Within PET-OMat-S (machine-learned potential), orthorhombic Ni1 Pd1 Si2 [No. 25] is found to have an isotropic shear modulus μ (Hill approximation) of 52.97 GPa, an isotropic Young's modulus in the Voigt–Reuss–Hill (VRH) scheme of 143.1 GPa, a Poisson's ratio (Hill) of 0.351, a longitudinal wave speed cL in a polycrystal of 5.716 km s⁻¹, a transverse acoustic velocity vT in polycrystalline form of 2.740 km s⁻¹ and a Debye temperature derived from elastic moduli of 389.9 K. Within PBEsol, rhombohedral Al4 Ni1 Pt1 Rh2 [No. 166] is found to have a formation energy per atom of -0.91 eV atom⁻¹. tetragonal Ag2 Au1 [No. 139] was studied in EAM (force field) (remark: without LO-TO splitting), where its top zone-centre optical mode equals 149 1/cm. Within r2SCAN, InAsS4 [I-4] is found to have a harmonic mean of the directional hole effective masses of 0.978 m0. tetragonal Ca1 Cu2 Ge1 Si1 [No. 107] was studied in MACE-MPA-0 (machine-learned potential), where its volume equals 17.2 A^3/atom. Within HSE06, monoclinic Al1 In2 Ir2 [No. 12] is found to have a D(E) averaged from about 0.4 eV below to about 0.4 eV above EF of 0.239 states/eV per atom and a maximum zone-centre phonon frequency ω_max of the modelled cell of 438.9 1/cm. tetragonal As1 Ga1 O2 S1 [No. 99] was studied in LDA, where its formation energy per atom equals -1.27 eV atom⁻¹. Measurements on unstrained GeO2 (hexagonal, quartz type, P3121) find a band gap of 6.6 eV. Within HSE06, alpha-quartz GeO2 (ε = +1.6% along [1-100], all other strain components zero) is found to have a calculated energy gap of 5.45 eV. Within HSE06, orthorhombic ordered NaAl0.5In0.5H4 [No. 38] is found to have a calculated energy gap of 5.54 eV. In the lab, unstrained Sn (I41/amd) shows a band gap of 0 eV (a metal, no gap). β-Sn (uniaxial [110] strain of +1.5%) was studied in HISS+SOC, where its calculated energy gap equals 0.00 eV. Within HISS, cubic Ag3 Pt1 [No. 221] is found to have a D(E) averaged from about 0.2 eV below to about 0.2 eV above EF of 0.235 states/eV per atom and a mean carrier speed at the Fermi energy of 11.89 10⁵ m/s. tetragonal Co2 Ge2 La1 [No. 139] was studied in HSE06, where its D(E) averaged from about 0.2 eV below to about 0.2 eV above EF equals 0.267 states/eV per atom. monoclinic As3 P1 Se2 Te4 [No. 8] was studied in rVV10, where its formation energy per atom equals 0.00 eV atom⁻¹. Within r2SCAN, SrAs2SeS3 [P1] is found to have a formation energy per atom of -0.79 eV atom⁻¹. triclinic Cs3 Cu1 F6 [No. 2] (under an applied pressure of 4 GPa) was studied in HSE12, where its net magnetic moment μ equals 0.20 Bohr magnetons per atom. Within MVS, monoclinic Ca1 Cd1 O3 Zn1 [No. 11] (remark: doubtful) is found to have a harmonic mean of the directional hole effective masses of 0.929 m0.